First-principles data

formula	symmetry	functional	remark	result	observed
W<sub>3</sub>B<sub>2</sub>	P4/mbm	r2SCAN	-	volume per atom 11 Å³/atom	-
BaSrAuO<sub>3</sub>	C2/m	r2SCAN	-	V<sub>zz</sub> at the Ba nucleus -4.50 ×10²¹ V/m²; Ba-site field-gradient asymmetry parameter 0.79; Ba NQCC (absolute value) 25.7 MHz; frequency of the uppermost Ba NQR line 14.1 MHz; V<sub>zz</sub> at the Sr nucleus -5.82 ×10²¹ V/m²; Sr-site field-gradient asymmetry parameter 0.06	-
Y<sub>3</sub>IrAg	Fmmm	r2SCAN	-	Fermi-level DOS including spin-orbit effects 0.69 per eV per atom	-
Sc2NiSn6	Cmmm	r2SCAN	-	real relative permittivity (n² − k²) at 633 nm -4.4; imaginary permittivity ε″ at 633 nm 27	-
RbBiIn<sub>2</sub>Br<sub>6</sub>	R3	r2SCAN+rVV10 shifted to the HSE06 gap	-	E<sub>onset</sub> (direct absorption, α = 1/μm) 3.19 eV; calculated absorption onset energy minus bandgap 0.05 eV; E<sub>onset</sub> (direct absorption, α = 10/μm) 3.64 eV; direct contribution to the absorption coefficient at 589 nm 0.00 per μm; ideal solar conversion efficiency of a 0.5 micron thick PV cell without phonon-assisted absorption 2.7 %	-
Ca<sub>2</sub>RhGe<sub>2</sub>	C2/m	r2SCAN	-	Drude plasma energy ħΩ_p 2.85 eV; r.m.s. Fermi speed 4.20 ×10⁵ m/s; ρ<sub>0λ</sub> product 27.0 ×10⁻¹⁶ Ω m²; ω<sub>p</sub>,min 1.80 eV; maximum Drude plasma frequency 4.00 eV; resistivity × MFP along the best axis 14.1 ×10⁻¹⁶ Ω m²	-
CaRuPtSi<sub>2</sub>	I-4m2	r2SCAN	metallic, and in good metals electrons carry most of the heat	electronic thermal conductivity κ<sub>e</sub> at 300 K estimated using the Wiedemann-Franz law 60 W/(m K); Pugh's ductility index (B/G) 1.54; longitudinal elastic wave velocity (v<sub>l</sub>) 5.78 km/s; shear sound velocity 3.41 km/s; Debye velocity 3.77 km/s; Debye temperature (Θ<sub>D</sub>) 438 K; minimum lattice thermal conductivity κ<sub>min</sub> 1.1 W/(m K)	-
CsInP	C2/m	r2SCAN+rVV10	-	m<sub>e</sub>*[010] 0.19 m_0; effective electron mass at 9° to the [10−1] direction 0.44 m_0; effective electron mass at 10° to the [101] direction 3.4 m_0	-
TlBa<sub>2</sub>CuO<sub>5</sub>	P4/mmm	r2SCAN	-	volume per atom 15 Å³/atom	volume = 15.71 Å³/atom (diffraction)
TiTa5Nb4	C2/m	r2SCAN	-	absorption cross section per particle volume (C<sub>abs</sub>/V) for a small sphere immersed in water, 400 to 700 nm 17 μm²/μm³; absorption cross section per particle volume (C<sub>abs</sub>/V) for a small sphere immersed in water, 700 to 1350 nm 3.7 μm²/μm³	-
Ca<sub>2</sub>CrPt<sub>4</sub>Ge<sub>3</sub>	P-4m2	r2SCAN	-	magnetic moment 0.0 μB per atom	-
La<sub>3</sub>Zn<sub>2</sub>In<sub>3</sub>	Cmcm	r2SCAN	-	n(La 5d) per atom summed over filled states 2.2; normalized first moment of the occupied La 5d projected density of states about E<sub>F</sub> -1.85 eV; n(La 4f) per atom summed over filled states 0.1; normalized first moment of the occupied La 4f projected density of states about E<sub>F</sub> -1.16 eV; n(Zn 3d) per atom summed over filled states 9.9; normalized first moment of the occupied Zn 3d projected density of states about E<sub>F</sub> -7.33 eV	-